{"compound": "trigonal VPtSSe₃", "space_group": "P3m1", "system": "-3% biaxial strain parallel to (0001)", "method": "PBE+D3(BJ)", "volume [Å³ per atom]": 18.9}
{"compound": "tetragonal K₂SnCl₆", "method": "r²SCAN", "volume [Å³ per atom]": 27.9, "lab value": "volume 27.61 Å³/atom (diffraction)"}
{"compound": "B2 ZnAu", "method": "AM05", "volume [Å³ per atom]": 15.3, "lab value": "volume 15.48 Å³/atom (diffraction)"}
{"compound": "rhombohedral indium gallium aluminum phosphide InGa₃AlP₅", "space_group": "R3m", "system": "+2.25% biaxial strain parallel to (0001)", "method": "GFN1-xTB (tight binding)", "volume [Å³ per atom]": 23.5}
{"compound": "orthorhombic scandium aluminum arsenide ScAlAs₂", "space_group": "Pnma", "method": "GGA-PBEsol", "volume [Å³ per atom]": 19.1}
{"compound": "orthorhombic zinc nickel cadmium fluoride ZnNiCd₂F₈", "space_group": "Immm", "method": "GGA-PBEsol", "volume [Å³ per atom]": 13.3}
{"compound": "tetragonal strontium aluminum lead oxide SrAl₂PbO₆", "space_group": "P4/mmm", "system": "under 1.5 GPa pressure", "method": "PET-OMAD-S (machine-learned potential)", "volume [Å³ per atom]": 10.6}
{"compound": "orthorhombic MgCd₂SSe₂", "space_group": "Imm2", "method": "PET-OMAD-S (machine-learned potential)", "volume [Å³ per atom]": 26.2}
{"compound": "L11 NiCu", "space_group": "R3̄m", "method": "GGA-PBEsol", "volume [Å³ per atom]": 10.8}
{"compound": "trigonal ordered Si₀.₅Ge₀.₅", "space_group": "P3m1", "system": "under 4 GPa pressure", "method": "PET-OMat-S (machine-learned potential)", "volume [Å³ per atom]": 20.9}
{"compound": "tetragonal ordered Ga₀.₇₅Al₀.₂₅P", "space_group": "P4̄m2", "method": "DFT-LDA", "volume [Å³ per atom]": 19.8}
{"compound": "PdCoOS", "space_group": "R3m", "system": "+2% biaxial strain in the (11-20) plane", "method": "PET-MAD-S 1.6 (machine-learned potential)", "volume [Å³ per atom]": 13.0}
{"compound": "trigonal MoReS₂Te₂", "space_group": "P3m1", "system": "+1.6% uniaxial strain parallel to [0001]", "method": "PBE+D3(BJ)", "volume [Å³ per atom]": 20.3}
{"compound": "monoclinic tungsten rhenium sulfide WReS₄", "space_group": "P2₁/m", "system": "under 6 GPa pressure", "method": "PBE+D3(BJ)", "volume [Å³ per atom]": 16.2}
{"compound": "trigonal Hg₄SSeTe₂", "space_group": "P3m1", "system": "+2.4% uniaxial strain parallel to [0001]", "method": "PET-OMAD-S (machine-learned potential)", "volume [Å³ per atom]": 31.0}
{"compound": "tetragonal ordered GeS₀.₅Te₀.₅", "space_group": "P4/mmm", "method": "GGA-PBEsol", "volume [Å³ per atom]": 22.7}
{"compound": "cubic RuRhAl₂ intermetallic", "space_group": "Fm3̄m", "method": "PET-MAD-S 1.6 (machine-learned potential)", "volume [Å³ per atom]": 13.3}
{"compound": "monoclinic Cd₆S₅Se", "space_group": "Cm", "system": "+2% biaxial strain parallel to (001)", "method": "RPBE", "volume [Å³ per atom]": 28.4}
{"compound": "orthorhombic ZrSi₂O₆", "space_group": "C222", "method": "r²SCAN+rVV10", "volume [Å³ per atom]": 16.9}
{"compound": "tetragonal potassium tantalum niobium oxide K₂TaNbO₆", "space_group": "P4/mmm", "method": "r²SCAN", "volume [Å³ per atom]": 12.7}
{"compound": "Cs2Au2Zr2PN3", "space_group": "Fmm2", "method": "GGA-PBE", "volume [Å³ per atom]": 27.8}
{"compound": "orthorhombic hafnium vanadium selenide HfVSe₄", "space_group": "Cmmm", "method": "PET-OMat-S (machine-learned potential)", "volume [Å³ per atom]": 23.8}
{"compound": "VNi2Si", "space_group": "Fm-3m", "method": "SevenNet-l3i5 (machine-learned potential)", "volume [Å³ per atom]": 11.6}
{"compound": "hexagonal lithium zinc antimonide LiZnSb", "space_group": "P6₃mc", "system": "-1.2% uniaxial strain parallel to [010]", "method": "PET-OMat-S (machine-learned potential)", "volume [Å³ per atom]": 20.6}